Cu2InAlSeS3 (P1) / r²SCAN / V/N 20.5 Å^3/atom
cubic Cl6CrFLi4 (F-43m) / r²SCAN+U / V/N 21.2 Å^3/atom
rhombohedral hafnium titanium carbide (Hf4TiC5) (R-3m) / r²SCAN / V/N 12.0 Å^3/atom
monoclinic Cu2S2SiTe2Zn (C2) / HSE06 / V/N 22.2 Å^3/atom
enargite-type copper thiophosphate / HSE06 / V/N 17.6 Å^3/atom [expt.: volume = 17.52 Å³/atom (diffraction)]
rhombohedral intermetallic Sc3MgNi4 (R-3m) / r²SCAN / V/N 15.1 Å^3/atom
monoclinic magnesium thiocyanate (C2/m) / r²SCAN / V/N 18.4 Å^3/atom
trigonal gold indium gallium oxide (Au2InGaO4) (P-3m1) / r²SCAN / V/N 13.3 Å^3/atom
trigonal Ba3ClO2 (P-3m1) / r²SCAN / V/N 24.2 Å^3/atom
CaInP (P4/nmm) / r²SCAN+rVV10 / V/N 25.4 Å^3/atom
Ta3W2Mo4 (I4/mmm) / r²SCAN+rVV10 / V/N 16.2 Å^3/atom
rhombohedral AlGeP (R3m) / r²SCAN / V/N 21.4 Å^3/atom
tetragonal manganese ruthenium hydride (Mn6Ru2H) (I4/mmm) / r²SCAN / V/N 12.7 Å^3/atom
K4NaNb5O15 (Pm) / r²SCANh / V/N 12.8 Å^3/atom
cubic lithium bismuth cobalt oxide (Li2BiCo3O8) (P4332), no spin / r²SCAN+U / V/N 10.1 Å^3/atom
trigonal zirconium nitride (Zr6N) (P-31m) / r²SCAN / V/N 20.7 Å^3/atom
tetragonal hafnium tantalum carbide (Hf4TaC4) (I4/m) / r²SCAN / V/N 13.5 Å^3/atom
Sc3InS6 (I41/amd) / r²SCAN / V/N 23.0 Å^3/atom
rhombohedral AlPSeZn (R3m) / HSE06 / V/N 21.7 Å^3/atom
Sr4HfTi3O12 (I4mm) / HSE06 / V/N 12.4 Å^3/atom
tetragonal GaO7SbSr3 (I4mm) / HSE06 / V/N 13.6 Å^3/atom
cubic scandium nickel germanide (Sc6Ni16Ge7) (Fm-3m) / r²SCAN+rVV10 / V/N 13.2 Å^3/atom
tetragonal calcium cadmium selenide (CaCd3Se4) (I-42m) / r²SCAN+rVV10 / V/N 29.9 Å^3/atom
tetragonal copper aluminum selenide (Cu3AlSe4) (I-42m) / r²SCAN / V/N 20.9 Å^3/atom
CaIn2Sb2 (P63/mmc) / r²SCAN+rVV10 / V/N 31.7 Å^3/atom
triclinic rubidium silver telluride (RbAg3Te2) (P-1) / r²SCAN+rVV10 / V/N 28.1 Å^3/atom [expt.: RbAg3Te2 (C2/m): volume = 28.47 Å³/atom (diffraction)]
orthorhombic nickel rhodium telluride (NiRh2Te2) (Ibam) / r²SCAN / V/N 17.4 Å^3/atom
hexagonal lanthanum niobium silicide (LaNbSi3) (P63/mmc) / r²SCAN / V/N 19.6 Å^3/atom
lacunar spinel GaS8Ti4 / r²SCAN / V/N 19.2 Å^3/atom
tetragonal calcium cadmium tungsten oxide (CaCdW2O8) (I-4) / r²SCAN / V/N 12.7 Å^3/atom
cubic lithium cadmium germanide (Li2CdGe) (Fm-3m) / r²SCAN+rVV10 / V/N 16.0 Å^3/atom
tetragonal GeSi3 (P-4m2) / r²SCAN / V/N 20.7 Å^3/atom